First-principles data

Q: What does HSE06 give for As2O3 [Fdd2]?
A: The calculated direct band gap is 4.64 eV.
In the lab, As2O3 (monoclinic, P21/c) shows a band gap of 4.0 eV.

Q: What does HSE06 give for chalcopyrite CuBS2?
A: The calculated direct band gap is 2.76 eV.
When it is measured, the optical gap is 3.61 eV (at an unstated temperature, by diffuse reflectance, on a powder).

Q: What does HSE06 give for MnNaRb2F6 [I4/mmm]?
A: The calculated direct band gap is 3.62 eV.

Q: What does HSE06 give for YSmN2 [R-3m] (remark: 4f levels left out)?
A: The calculated direct band gap is 1.11 eV.

Task: estimate the HSEsol result for InLu2KTe4 [C2/m].
Answer: calculated direct band gap 1.57 eV, calculated density 6.45 g/cm³ and formation energy with respect to competing phases 11 meV per atom

Task: estimate the HSE06 result for AgGaGeSe4 [I-4].
Answer: calculated direct band gap 2.22 eV
In the lab, Ag0.5Ga0.5Ge0.5Se2 (alloy, I-42d) shows a band gap of 2.01 eV (UV-Vis diffuse reflectance).

Q: What does PBE give for LuLiO2 [R-3m]?
A: The calculated direct band gap is 4.36 eV.

Q: What does HSE06 give for CIPSe [P-31c]?
A: The calculated direct band gap is 1.27 eV.

Task: estimate the r²SCAN result for Li8N2Te [I41md].
Answer: calculated direct band gap 3.10 eV

Q: What does HSEsol give for Al2BaTeSe3 [C2]?
A: The calculated direct band gap is 3.58 eV, the calculated energy gap including spin-orbit interaction is 3.28 eV, the calculated density is 4.45 g/cm³ and the formation energy with respect to competing phases is 24 meV per atom.

Q: What does r²SCAN0 give for potassium calcium fluoride [R3c]?
A: The calculated direct band gap is 10.11 eV, the calculated density is 2.73 g/cm³ and the formation energy with respect to competing phases is 11 meV per atom.
Experiment gives KCaF3 (Pnma) a band gap of 10.86 eV and a density of 2.67 g/cm³ (single crystal, laser host, lightly Yb-doped).

Task: estimate the HSE06 result for AuRbCs2Ge4 [Pmn21].
Answer: calculated direct band gap 1.47 eV

Task: estimate the HSE06 result for alpha-Cs2MoO4 [Pnma].
Answer: calculated direct band gap 6.30 eV, calculated density 4.19 g/cm³ and formation energy with respect to competing phases -184 meV per atom
Measurements on it find a density of 4.36 g/cm³ (orthorhombic, ceramic, 298 K, theoretical density from X-ray lattice parameters, powder XRD).

Task: estimate the HSE06 result for Mo2Ta2O11 [R-3m].
Answer: calculated direct band gap 4.06 eV

Task: estimate the HSE06 result for PbAs2O6 [P-31m].
Answer: calculated direct band gap 4.24 eV

Task: estimate the HSE06 result for WTl4O5 [P21].
Answer: calculated direct band gap 3.22 eV

Q: What does r²SCAN+rVV10 give for zirconium molybdate [C2/m]?
A: The calculated direct band gap is 3.47 eV.

Q: What does HSE06 give for Bi2O2Se [P-3m1]?
A: The calculated direct band gap is 2.60 eV.

Task: estimate the PBEsol result for Li2Mg2GeO5 [P21].
Answer: calculated direct band gap 3.54 eV

Q: What does HSE06 give for CaSr4O5 [I4/m]?
A: The calculated direct band gap is 4.98 eV and the calculated density is 4.75 g/cm³.

Task: estimate the r²SCAN+rVV10 result for FeIn2O5H [P3m1].
Answer: calculated direct band gap 1.42 eV

Q: What does r²SCAN give for MgCa2TeO6 [C2/m]?
A: The calculated direct band gap is 4.10 eV.

Q: What does r²SCAN+U+rVV10 give for WICl2 [Cmcm]?
A: The calculated direct band gap is 3.21 eV.

Task: estimate the PBE result for MgRbSb [P4/nmm].
Answer: calculated direct band gap 1.14 eV

Q: What does HSEsol give for Na2SiN2 [Ibam]?
A: The calculated direct band gap is 3.98 eV, the calculated density is 2.78 g/cm³ and the formation energy with respect to competing phases is 11 meV per atom.

Q: What does HSE06 give for KNbI6 [R-3]?
A: The calculated direct band gap is 1.36 eV.

Q: What does r²SCAN+D4 give for Ge5Sb2Te5 [Cm]?
A: The calculated direct band gap is 0.48 eV.

Q: What does HSE06 give for V3O5 [P2/c]?
A: The calculated direct band gap is 2.06 eV and the calculated density is 4.73 g/cm³.
As measured, it has an optical gap of 0.62 eV (monoclinic, low-temperature, below the 430 K transition, optical data) and a density of 4.76 g/cm³ (Magnéli phase).

Task: estimate the HSE06 result for AuICl [C2/c].
Answer: calculated direct band gap 1.24 eV

Q: What does r²SCAN+D4 give for LiPt2O3(OH)3 [Cm]?
A: The calculated direct band gap is 2.41 eV.

Task: estimate the r²SCAN result for cesium tetrafluoroaluminate [P-62m].
Answer: calculated direct band gap 8.12 eV

Q: What does HSE06 give for Bi4GeTe7 [P-3m1]?
A: The calculated direct band gap is 1.01 eV.
In experiments on it, the band gap is 0.21 eV (powder, temperature dependence of resistivity in the intrinsic region).